β-tin Si (space group I4₁/amd), point defect Hᵢ⁰, 32-site supercell | GGA-PBEsol | maximum host-atom displacement: 0.414 Å
In₂MgS₄ (space group I4₁/amd), point defect Sn_In, 1/8 substitution | PET-OMat-S+D3(BJ) (machine-learned potential) | ΔE_sub: 0.83 eV
Sn₃Cd₃Ni₂Pt₂ (space group Pm) | AM05 (remark: doubtful: it includes the strain energy of another functional's geometry) | E_form: -0.25 eV atom⁻¹
AlInBAs₃ (space group P3m1) | MACE-MPA-0 (machine-learned potential) | GH: 25.67 GPa | isotropic Young's modulus in the Voigt–Reuss–Hill (VRH) scheme: 68.53 GPa | C11: 104.7 GPa | C12: 53.37 GPa | C13: 44.77 GPa | C33: 128.5 GPa
Ag2Se (space group P212121), (100) surface, 9.0 Å film | revPBE (remark: doubtful: it includes the strain energy of another functional's geometry) | specific surface energy: -0.06 J/m2
ordered Cd₀.₂Zn₀.₈S (space group R3m) | Stillinger-Weber (force field) | GH: 29.27 GPa | isotropic Young's modulus in the Voigt–Reuss–Hill (VRH) scheme: 78.21 GPa | C11: 121.4 GPa | C12: 56.49 GPa | C13: 58.28 GPa | C33: 126.6 GPa
HfTiNbN3 (space group I4mm), (110) surface, 4.4 Å film | RPBE (remark: doubtful: it includes the strain energy of another functional's geometry) | specific surface energy: 1.05 J/m2
SrCu2B2O6 (space group I4/mcm) | MACE-MPA-0 (machine-learned potential) (remark: not the ground state) | atomic volume: 13.0 Å³ per atom; vs experimental value: volume 12.25 Å³/atom (diffraction)